Calculated properties

Crystal & Space group & System & Theory & Remark & Result & measured \\
\hline
Nb2WCN2 & P3m1 & - & PET-OMAD-S (machine-learned potential) & without LO-TO splitting & maximum zone-center phonon frequency (no LO-TO splitting) 709 1/cm & - \\
manganese dioxide (MnO$_{2}$) & - & (100)-oriented slab, about 9 Å thick, with S for the outermost O & r2SCAN & - & density of states within about 0.2 eV of the Fermi energy 0.132 states/eV per atom; spin polarization near E$_{F}$ 95.75 %; maximum local spin moment 2.554 μ_B & - \\
rhombohedral cadmium(II) chloride (CdCl$_{2}$) & R$\bar{3}$m, No. 166 & two-dimensional (2D) nanosheet, 4 layers & PBE+D3(BJ) & - & theoretical minimum direct energy gap 3.643 eV & bulk CdCl2 (R-3m): band gap 6.4 eV (single crystal, near-normal-incidence reflectance) \\
hP12-tungsten diboride & P6$_{3}$/mmc, No. 194 & substitutional P on the B site (site 2 of 3), 1 in 32 & r2SCAN & - & density of states within about 0.4 eV of the Fermi energy 0.279 states/eV per atom & - \\
hexagonal Ti$_{2}$Sn & P6$_{3}$/mmc, No. 194 & substitutional In on the Sn site, 8.33% In & PBEsol & - & cell parameter a 4.692 Å; unit-cell parameter c 5.566 Å; ⟨d$_{NN}$⟩ (dopant site, 11-fold coordination) 2.913 Å; per-atom volume change ΔV/V$_{0}$ 0.036 % & - \\
TiGeSi & - & (010)-oriented slab, about 9 Å thick (on the ordered crystal's own axes), with C for the outermost Ge & PBEsol & - & work function φ 3.3 eV & - \\
rhombohedral In$_{2}$GaAlS$_{6}$ & R3, No. 146 & - & PBE & - & density 4.220 g/cm³; mean nearest-neighbour (NN) spacing 2.464 Å; cell parameter a 6.384 Å; unit-cell parameter c 17.35 Å; S–neighbour distance averaged over the 4 closest atoms 2.565 Å & - \\
InAl3As4 & P-4m2 & neutral Al-on-As antisite (next to 2 Al and 2 In), 32-atom cell & LDA & - & theoretical gap between the highest occupied and lowest unoccupied levels 0.000 eV & - \\